Within r2SCAN+U, the chromium titanium niobium oxide CrTiNbO₆ (space group P4₂nm) is found to have a maximum local magnetic moment of 2.41 Bohr magnetons, a magnetization of 0.00 T and an energy by which FM order is favored over the best competing order of -3 meV per magnetic atom.
Within r2SCAN, intermetallic CuAu₃ (space group Pmmn) is found to have a magnetization M of 0.00 Bohr magnetons per atom.
the beryllium manganese oxide Be₃MnO₅ (space group P31m) was studied in r2SCAN+U, where its rigidity modulus equals 141 GPa and its E equals 343 GPa.
In the lab, Pb(AsF6)F (P-1) shows a volume of 13.17 Å³/atom (diffraction). Pb(AsF₆)F (space group P1̄) was studied in r2SCAN, where its V/N equals 13.2 Å³/atom.
KHSO₄ (space group P1) was studied in a fit to the RPA's screening (on r2SCAN's bands), where its inverse screening length μ equals 1.44 Å⁻¹.
Within r2SCAN+rVV10, the silver scandium titanium telluride AgScTi₂Te₆ (space group P3̄1m) is found to have a crystal density of 6.21 g/cm^3, an energy above the lowest-energy combination of other phases of 25 meV per atom, an atomization energy per atom of 4.07 eV/atom and a N(E_F) of 0.28 per eV per atom.
intermetallic CaPtGa (space group Pnma) was studied in r2SCAN, where its crystal density equals 8.52 g/cm^3, its energy above the lowest-energy combination of other phases equals -25 meV per atom, its atomization energy per atom equals 4.52 eV/atom and its N(E_F) equals 0.55 per eV per atom.
PSF₃ (space group P3̄m1) was studied in r2SCAN+D4, where its magnetization M equals 0.00 Bohr magnetons per atom.
CsVCl2F (space group C2/m) was studied in r2SCAN+rVV10, where its crystal density equals 3.77 g/cm^3, its energy above the lowest-energy combination of other phases equals 21 meV per atom and its atomization energy per atom equals 4.26 eV/atom.
Within r2SCAN+rVV10, RhTe6Cl3 (space group R-3c) is found to have a formation enthalpy of -0.49 eV/atom.
Within r2SCAN, RaBiCuS3 (space group P4/nmm) is found to have a V/N of 24.8 Å³/atom.
Within PBE, intermetallic Hf₃Ta₃Pt₇Sn₇ (space group R3) is found to have a crystal density of 12.30 g/cm^3, an energy above the lowest-energy combination of other phases of 44 meV per atom, an atomization energy per atom of 5.89 eV/atom and a N(E_F) of 0.62 per eV per atom.